formula	symmetry	case	experiment	functional	remark	result
rhombohedral BN	-	two-dimensional structure, 2 layers	-	rev-vdW-DF2	doubtful	ionization potential (IP) 5.91 eV
HgZnSeTe	P3m1	(11-20) surface, 8.5 Å film	-	r2SCAN+D4	doubtful: it includes the strain energy of another functional's geometry	surface energy 0.15 J/m^2
matlockite-type BiOI	-	-	band gap 1.89 eV (matlockite (PbFCl type), single crystal, indirect)	PBE+D3(BJ)	-	calculated energy gap 1.60 eV
monoclinic Al2 As3 B2 Sb1(010)	Cm	7.4 Å film	-	SevenNet-l3i5 (machine-learned potential)	-	surface energy 0.56 J/m^2
TlSe-type TlInSe2(101)	-	10.4 Å film	-	LDA	-	ionization potential (IP) 4.90 eV
BaGa5	P6/mmm	-	-	r2SCAN	-	average DOS within approximately ±0.4 eV of the Fermi level 0.415 states/eV per atom
monoclinic S1 Se1 W1	C2/m	-	S1 Se1 W1 (P3m1): optical gap 1.89 eV (film, 1 layer, 4 K, reflectance contrast and photoluminescence)	GFN1-xTB (tight binding)	-	calculated largest spacing between adjacent energy levels near the Fermi level 1.563 eV; calculated energy of the lowest unoccupied state relative to the highest occupied state 1.563 eV
tetragonal Si1 Zr2	I4/mcm	-	formation enthalpy -209.2 kJ/mol	PBEsol	-	heat of formation -0.85 eV per atom
Ru2Ir	P-3m1	(0001) surface, 19.7 Å film	-	PBEsol	-	surface energy 3.25 J/m^2
hexagonal Ga2 Se1 Te1	P6_3mc	two-dimensional structure, 1 layer	-	r2SCAN+D3(BJ)	-	me* 0.17 m_e
LiCuClBr	P3m1	(11-20) surface, 7.8 Å film	-	HSE06	-	calculated energy gap 4.12 eV
tetragonal Fe1 Ga1 Mo1(100)	I4mm	7.1 Å film	-	revPBE	doubtful: it includes the strain energy of another functional's geometry	surface energy 2.57 J/m^2
tetragonal As1 In2 P1	P-4m2	Vac_In (q = 0) defect, 32-atom cell, from the pure elements	-	revPBE+D3(BJ)	doubtful: it includes the strain energy of another functional's geometry	E_f 3.22 eV
monoclinic Au1 Ni2(100)	C2/m	6.5 Å film	-	PBE	-	surface energy 0.93 J/m^2
rhombohedral Hg2 I1 P1	R3m	two-dimensional structure, 2 layers	-	PBE+D3(BJ)	-	mean nearest-neighbor separation 2.620 angstrom; distance between the outermost atomic planes 11.93 angstrom; average interlayer spacing 7.701 angstrom
1T-HfSe2	P-3m1	two-dimensional structure, 4 layers	-	PBE+D3(BJ)	-	ionization potential (IP) 5.44 eV
rhombohedral Al4 As1 P3(11-20)	R3m	9.8 Å film	-	LDA	-	ionization potential (IP) 5.68 eV
MgZn3O4	Cm	-	MgZn3O4 (alloy, P63mc): band gap 3.83 eV (film, optical absorption)	r2SCAN	-	calculated lowest direct bandgap 1.815 eV
tetragonal As2 Ba1 Cu1 Ru1(100)	I-4m2	6.2 Å film	-	PBE	-	surface energy 0.69 J/m^2
rhombohedral Al2 O3	R3m	Cd_Al defect (5-fold site), 1 in 14	-	PBE	-	energy of substitution 8.08 eV
monoclinic Al1 In3 N4	Cm	-	-	GFN1-xTB (tight binding)	-	volume 16.1 Å^3/atom
wurtzite ZnO	P63mc	(10-10) surface, 8.4 Å film	electron affinity 4.6 eV ((10-10) face)	PBE+U	-	E_vac − E_CBM 4.63 eV
orthorhombic Ge1 Li4 O4	Cmcm	-	-	vdW-DF	-	heat of formation -2.11 eV per atom
trigonal Au1 Ge2 Sb1 Te5	P3m1	Al_Ge defect (site 1 of 2), 1 in 8	-	rVV10	-	average DOS within approximately ±0.4 eV of the Fermi level 0.502 states/eV per atom
hexagonal N1 W1(10-10)	P6_3/mmc	7.3 Å film	-	PBE	-	average DOS within approximately ±0.2 eV of the Fermi level 0.445 states/eV per atom
In5P2AsSb2	R3m	(11-20) surface, 6.5 Å film	-	r2SCAN	-	mean nearest-neighbor separation 2.628 angstrom; slab thickness between the outermost nuclei 5.252 angstrom; minimum distance between any two atoms 2.518 angstrom
CuO	P42/mmc	As substituting for O, 1 in 16	-	PBEsol	-	average DOS within approximately ±0.4 eV of the Fermi level 0.500 states/eV per atom
rhombohedral Al5 In2(11-20)	R-3m	7.7 Å film	-	MACE-MPA-0 (machine-learned potential)	-	surface energy 0.48 J/m^2
tetragonal Fe2 Ni1 Ru1	P4/mmm	-	-	PBE	-	volume 12.4 Å^3/atom
tetragonal Ba3 O7 Zr2	I4/mmm	-	-	PBEsol	-	calculated largest spacing between adjacent energy levels near the Fermi level 3.132 eV; calculated energy of the lowest unoccupied state relative to the highest occupied state 3.132 eV
cubic Be3 Mn4 Os1 Ti8	Pm-3m	-	-	PET-OMat-S (machine-learned potential)	-	volume 13.3 Å^3/atom
hexagonal WSi2(0001)	-	8.8 Å film	-	RPBE	doubtful: it includes the strain energy of another functional's geometry	surface energy 1.80 J/m^2